Simulation summary

1. CaNiGeSi2 (I4mm): r²SCAN e-ph resistivity at 300 K (I ∥ ab) 20.68 μΩ-cm, e-ph resistivity at 300 K (I ∥ c) 32.32 μΩ-cm, electron-phonon coupling parameter 0.435, electron mean free path λ (300 K) 7.617 nm
2. GaScSr (P4/nmm, no. 129), constrained to the SrScSn lattice: GGA-PBEsol (remark: doubtful) e-ph resistivity at 300 K (I ∥ ab) 107.7 μΩ-cm, e-ph resistivity at 300 K (I ∥ c) 112.0 μΩ-cm, electron-phonon coupling parameter 0.320, electron mean free path λ (300 K) 4.846 nm
3. C₂Hf₃N₂Zr (P4mm, no. 99): GGA-PBEsol e-ph resistivity at 300 K (I ∥ ab) 9.851 μΩ-cm, e-ph resistivity at 300 K (I ∥ c) 26.77 μΩ-cm, electron-phonon coupling parameter 0.354, electron mean free path λ (300 K) 12.19 nm
4. PtAg5 (P4/mmm): r²SCAN e-ph resistivity at 300 K (I ∥ ab) 2.799 μΩ-cm, e-ph resistivity at 300 K (I ∥ c) 3.366 μΩ-cm, electron-phonon coupling parameter 0.156, electron mean free path λ (300 K) 36.51 nm
5. CGeSi₂ (P3m1, no. 156), biaxially strained by +2.4% in the (0001) plane: r²SCAN (remark: doubtful) e-ph resistivity at 300 K (I ∥ ab) 98.60 μΩ-cm, e-ph resistivity at 300 K (I ∥ c) 227.1 μΩ-cm, electron-phonon coupling parameter 0.427, electron mean free path λ (300 K) 5.486 nm
6. Ag₃Pd₃Sn₂ (P6̄m2, no. 187): r²SCAN e-ph resistivity at 300 K (I ∥ ab) 20.53 μΩ-cm, e-ph resistivity at 300 K (I ∥ c) 11.33 μΩ-cm, electron-phonon coupling parameter 0.379, electron mean free path λ (300 K) 8.105 nm
7. PdPt (P6̄m2, no. 187): GGA-PBEsol e-ph resistivity at 300 K (I ∥ ab) 14.77 μΩ-cm, e-ph resistivity at 300 K (I ∥ c) 29.90 μΩ-cm, electron-phonon coupling parameter 0.634, electron mean free path λ (300 K) 3.561 nm
8. MAX-phase CGaTa₂: r²SCAN e-ph resistivity at 300 K (I ∥ ab) 14.81 μΩ-cm, e-ph resistivity at 300 K (I ∥ c) 53.23 μΩ-cm, electron-phonon coupling parameter 0.450, electron mean free path λ (300 K) 7.221 nm
9. CGeV₂ (P6₃/mmc, no. 194): r²SCAN e-ph resistivity at 300 K (I ∥ ab) 28.48 μΩ-cm, e-ph resistivity at 300 K (I ∥ c) 31.30 μΩ-cm, electron-phonon coupling parameter 0.490, electron mean free path λ (300 K) 4.529 nm; vs measured: resistivity 21 μΩ cm (295 K)
10. Mo₂Si (I4/mcm, no. 140): GGA-PBEsol e-ph resistivity at 300 K (I ∥ ab) 47.17 μΩ-cm, e-ph resistivity at 300 K (I ∥ c) 21.29 μΩ-cm, electron-phonon coupling parameter 0.681, electron mean free path λ (300 K) 2.970 nm
11. CoTa₂ (I4/mcm, no. 140): r²SCAN e-ph resistivity at 300 K (I ∥ ab) 47.55 μΩ-cm, e-ph resistivity at 300 K (I ∥ c) 50.38 μΩ-cm, electron-phonon coupling parameter 0.534, electron mean free path λ (300 K) 2.784 nm
12. Al₄Ir₅Zn (P4/mmm, no. 123): r²SCAN e-ph resistivity at 300 K (I ∥ ab) 2.467 μΩ-cm, e-ph resistivity at 300 K (I ∥ c) 3.001 μΩ-cm, electron-phonon coupling parameter 0.062, electron mean free path λ (300 K) 88.61 nm
13. AlGe₂La (P3̄m1, no. 164): r²SCAN e-ph resistivity at 300 K (I ∥ ab) 73.44 μΩ-cm, e-ph resistivity at 300 K (I ∥ c) 489.5 μΩ-cm, electron-phonon coupling parameter 1.047, electron mean free path λ (300 K) 2.777 nm
14. Al₂CaPd₄Y (P6̄m2, no. 187): r²SCAN e-ph resistivity at 300 K (I ∥ ab) 12.12 μΩ-cm, e-ph resistivity at 300 K (I ∥ c) 22.46 μΩ-cm, electron-phonon coupling parameter 0.361, electron mean free path λ (300 K) 8.941 nm
15. Mo₅Sb₂Ti (P4̄m2, no. 115): r²SCAN e-ph resistivity at 300 K (I ∥ ab) 19.09 μΩ-cm, e-ph resistivity at 300 K (I ∥ c) 25.98 μΩ-cm, electron-phonon coupling parameter 0.500, electron mean free path λ (300 K) 5.631 nm
16. Hf₂N₂Ta (R3m, no. 160): GGA-PBEsol e-ph resistivity at 300 K (I ∥ ab) 70.92 μΩ-cm, e-ph resistivity at 300 K (I ∥ c) 77.04 μΩ-cm, electron-phonon coupling parameter 0.535, electron mean free path λ (300 K) 3.857 nm
17. AlPd₄ZnZr₂ (P3̄m1, no. 164): r²SCAN e-ph resistivity at 300 K (I ∥ ab) 25.10 μΩ-cm, e-ph resistivity at 300 K (I ∥ c) 31.91 μΩ-cm, electron-phonon coupling parameter 0.481, electron mean free path λ (300 K) 4.902 nm
18. MoNi₂TiZn₂ (P3̄m1, no. 164): r²SCAN e-ph resistivity at 300 K (I ∥ ab) 27.41 μΩ-cm, e-ph resistivity at 300 K (I ∥ c) 28.82 μΩ-cm, electron-phonon coupling parameter 0.226, electron mean free path λ (300 K) 7.504 nm
19. alpha-AuTi: r²SCAN e-ph resistivity at 300 K (I ∥ ab) 12.89 μΩ-cm, e-ph resistivity at 300 K (I ∥ c) 32.74 μΩ-cm, electron-phonon coupling parameter 0.248, electron mean free path λ (300 K) 8.902 nm
20. Sc2TeS (P63/mmc), -3.6% biaxial strain in the (0001) plane: r²SCAN e-ph resistivity at 300 K (I ∥ ab) 20.01 μΩ-cm, e-ph resistivity at 300 K (I ∥ c) 33.92 μΩ-cm, electron-phonon coupling parameter 0.127, electron mean free path λ (300 K) 17.18 nm
21. B₂SeSnV₄ (P6̄m2, no. 187): r²SCAN e-ph resistivity at 300 K (I ∥ ab) 27.07 μΩ-cm, e-ph resistivity at 300 K (I ∥ c) 60.94 μΩ-cm, electron-phonon coupling parameter 0.312, electron mean free path λ (300 K) 5.400 nm
22. Al₇Ba₂Zn (P4̄m2, no. 115): r²SCAN e-ph resistivity at 300 K (I ∥ ab) 19.93 μΩ-cm, e-ph resistivity at 300 K (I ∥ c) 108.2 μΩ-cm, electron-phonon coupling parameter 0.309, electron mean free path λ (300 K) 10.37 nm
23. rock-salt HfN (Fm-3m), -1% biaxial strain in the (111) plane: r²SCAN e-ph resistivity at 300 K (I ∥ ab) 14.86 μΩ-cm, e-ph resistivity at 300 K (I ∥ c) 14.48 μΩ-cm, electron-phonon coupling parameter 0.916, electron mean free path λ (300 K) 4.618 nm; vs measured: unstrained HfN (Fm-3m): resistivity 32 μΩ cm (300 K); unstrained HfN (cubic, Fm-3m): resistivity 33 μΩ cm (298 K)
24. NiRu₂ (P3̄m1, no. 164), biaxially strained by +1.6% in the (0001) plane: GGA-PBEsol e-ph resistivity at 300 K (I ∥ ab) 15.19 μΩ-cm, e-ph resistivity at 300 K (I ∥ c) 24.80 μΩ-cm, electron-phonon coupling parameter 0.757, electron mean free path λ (300 K) 3.024 nm
25. AuPd (I4₁/amd, no. 141): r²SCAN e-ph resistivity at 300 K (I ∥ ab) 3.199 μΩ-cm, e-ph resistivity at 300 K (I ∥ c) 3.921 μΩ-cm, electron-phonon coupling parameter 0.062, electron mean free path λ (300 K) 56.50 nm; vs measured: AuPd (alloy, Fm-3m): resistivity 23.53 μΩ cm (293 K, recommended value from a critical evaluation of measurements)
26. Mo2Al (I4/mmm): r²SCAN e-ph resistivity at 300 K (I ∥ ab) 47.61 μΩ-cm, e-ph resistivity at 300 K (I ∥ c) 33.75 μΩ-cm, electron-phonon coupling parameter 1.071, electron mean free path λ (300 K) 2.933 nm
27. AlAsNi₆ (P4/mmm, no. 123): r²SCAN e-ph resistivity at 300 K (I ∥ ab) 37.64 μΩ-cm, e-ph resistivity at 300 K (I ∥ c) 41.00 μΩ-cm, electron-phonon coupling parameter 0.151, electron mean free path λ (300 K) 6.490 nm
28. HfNi₂Si₂ (I4/mmm, no. 139): r²SCAN e-ph resistivity at 300 K (I ∥ ab) 15.61 μΩ-cm, e-ph resistivity at 300 K (I ∥ c) 8.398 μΩ-cm, electron-phonon coupling parameter 0.302, electron mean free path λ (300 K) 8.733 nm
29. Si₂V₂W (P4/mbm, no. 127): r²SCAN e-ph resistivity at 300 K (I ∥ ab) 52.39 μΩ-cm, e-ph resistivity at 300 K (I ∥ c) 88.24 μΩ-cm, electron-phonon coupling parameter 0.834, electron mean free path λ (300 K) 2.252 nm
30. ThCr2Si2-type LaCo2Si2 (I4/mmm): GGA-PBEsol e-ph resistivity at 300 K (I ∥ ab) 26.20 μΩ-cm, e-ph resistivity at 300 K (I ∥ c) 11.72 μΩ-cm, electron-phonon coupling parameter 0.243, electron mean free path λ (300 K) 7.851 nm
31. SrLaCu2P2 (P-3m1), on the lattice of SrLaPt2P2: r²SCAN e-ph resistivity at 300 K (I ∥ ab) 53.96 μΩ-cm, e-ph resistivity at 300 K (I ∥ c) 685.0 μΩ-cm, electron-phonon coupling parameter 0.393, electron mean free path λ (300 K) 4.213 nm
32. Al₃CuRh₂W₂ (P4mm, no. 99), constrained to the W₂Ag₂CuAl₃ lattice: r²SCAN e-ph resistivity at 300 K (I ∥ ab) 45.22 μΩ-cm, e-ph resistivity at 300 K (I ∥ c) 135.8 μΩ-cm, electron-phonon coupling parameter 0.410, electron mean free path λ (300 K) 3.781 nm